Computed values

Nb3W4Mo (space group P4/mmm, tetragonal), neutral niobium vacancy defect (site 2 of 2), 32-site supercell by HSE03 -> density of states N(E) averaged over approximately E_F ± 0.4 eV 0.546 states/eV per atom
Ba2GeNAs (space group P21/m), (010) surface, 6.3 Å film by HSE12 -> E_vac − E_CBM 2.17 eV
RhCo (space group P-3m1), (10-10) surface, 6.8 Å film by DFT-PBEsol -> surface energy 2.66 J/m^2
ScCoBN (space group P4/nmm), (100) surface, 9.9 Å film by DFT (LDA) -> density of states N(E) averaged over approximately E_F ± 0.2 eV 0.474 states/eV per atom
Y3Sc2In2N7 (space group Imm2, orthorhombic), neutral nitrogen vacancy defect (site 2 of 7), 28-atom host supercell, chemical potentials taken from the elemental phases by BLYP (remark: doubtful: it includes the strain energy of another functional's geometry) -> E_form 2.14 eV
HfZrCu6 (space group R-3), (11-20) surface, 3.7 Å film by DFT-PBEsol -> WF 4.77 eV
ZrFe4P2 (space group P4_2/mnm, tetragonal), neutral iron vacancy defect, 28-atom host supercell, chemical potentials taken from the elemental phases by DFT (r2SCAN) -> E_form 1.07 eV
CaGa2SiN4(100) surface (space group I-42m, tetragonal), film 7.4 angstroms in thickness by TASK -> ionization energy 5.23 eV
SrLa4Pt4, (100)-cut slab, ~10 Å thick, indexed on the ordered crystal's axes by v2-sregTM -> WF 3.07 eV
YZnRhGe2(100) surface (space group I-4m2, tetragonal), film 8.0 angstroms in thickness by r2SCAN+rVV10 -> density of states N(E) averaged over approximately E_F ± 0.2 eV 0.441 states/eV per atom
Ag2PbMnCl6(11-20) surface (space group R-3, rhombohedral), film 13.3 angstroms in thickness by DFT (r2SCAN) -> net magnetic moment μ 0.50 μB/atom
PdZn5 (space group Cmmm), (010) surface, 11.5 Å film by DFT-PBEsol -> surface energy 1.28 J/m^2
Co2Pt2Ni3 (space group R-3m), (11-20) surface, 6.5 Å film by EAM (force field) -> surface energy 2.39 J/m^2
V2Pt3 (space group I4/mmm, tetragonal), neutral boron interstitial, 25-atom supercell, Pt-rich conditions by PET-OMat-S (machine-learned potential) -> E_form 1.11 eV
Ir2Rh9Pt (space group P4/mmm, tetragonal), palladium replacing platinum, 1 out of 4 by DFT-PBEsol -> density of states N(E) averaged over approximately E_F ± 0.4 eV 1.287 states/eV per atom
LaNiBi (space group P6_3/mmc, hexagonal), antimony replacing bismuth, 1 out of 12 by hybrid DFT (HSE06) (remark: doubtful: it includes the strain energy of another functional's geometry) -> ΔE_sub -0.77 eV
V3Cr3Ge2 (space group R32), (10-10) surface, 9.4 Å film by hybrid DFT (HSE06) -> density of states N(E) averaged over approximately E_F ± 0.2 eV 0.466 states/eV per atom
Ti2Rh6B(111) surface (space group Fm-3m, cubic), film 18.0 angstroms in thickness by r2SCAN+rVV10 -> surface energy 2.81 J/m^2
AsP (space group C2/m, monoclinic), two-dimensional crystal, 1 ML by DFT-PBEsol -> calculated band-gap energy 1.69 eV; vs measured: bulk P0.5As0.5 (alloy, Cmce): band gap 0.26 eV (absorption edge from polarised infrared reflection)
FeCoPt4Ni2 (space group I4/mmm, tetragonal) by DFT-PBEsol -> mean atomic volume 13.0 A^3/atom
Mn2Pt3Ni5 (space group P4/mmm, tetragonal) by SevenNet-0 (machine-learned potential) -> G_H 72.67 GPa, modulus of elasticity (Hill average) 196.3 GPa, c11 378.5 GPa, c12 142.0 GPa, c13 184.9 GPa, c33 232.6 GPa
RbLiBr2 (space group Immm) by DFT-PBEsol -> G_H 5.51 GPa, modulus of elasticity (Hill average) 14.90 GPa, Poisson's ratio (Hill) 0.352, v_L (polycrystal) 2.652 km/s, shear sound speed (polycrystalline) 1.268 km/s
NbRuNiAl (space group F-43m), (110) surface, 10.7 Å film by HISS -> WF 4.42 eV
LiUN2 (space group I41/amd), Y substituting for U, 12.5% Y by HISS -> total spin moment per cell 5 μB, largest single-site spin moment (m_max) 0.894 μB
Zn4O3S(100) surface (space group I-42m, tetragonal), film 9.6 angstroms in thickness by DFT-PBEsol -> E_vac − E_CBM 4.58 eV
Fe2Ge3 (space group P-4c2, tetragonal), silicon replacing germanium (5-fold site), 1 out of 24 by DFT (LDA) -> calculated E_gap (HOMO-LUMO) 0.145 eV
Ta2W2Mo(11-20) surface (space group R-3m, rhombohedral), film 9.0 angstroms in thickness by DFT-PBEsol -> density of states N(E) averaged over approximately E_F ± 0.2 eV 0.743 states/eV per atom
TiSnS3Se (space group Cm) by HSE06+D3(BJ) (remark: doubtful) -> calculated direct gap E_g,dir 1.229 eV
LaRuNAs(100) surface (space group P4/nmm, tetragonal), film 6.1 angstroms in thickness by BLYP (remark: doubtful: it includes the strain energy of another functional's geometry) -> surface energy 1.02 J/m^2
SnF3 (space group Fm-3m, cubic), aluminum replacing tin (site 2 of 2), 1 out of 8 by mBEEF (remark: doubtful: it includes the strain energy of another functional's geometry) -> ΔE_sub -2.83 eV
Rb2NiBr4Cl2 (space group I4/mmm), (101) surface, 17.3 Å film by hybrid DFT (HSE06) -> calculated band-gap energy 0.93 eV
Zr2GaSb3 (space group P-4m2, tetragonal), tin replacing gallium, 1 out of 4 by DFT (r2SCAN) -> density of states N(E) averaged over approximately E_F ± 0.4 eV 0.341 states/eV per atom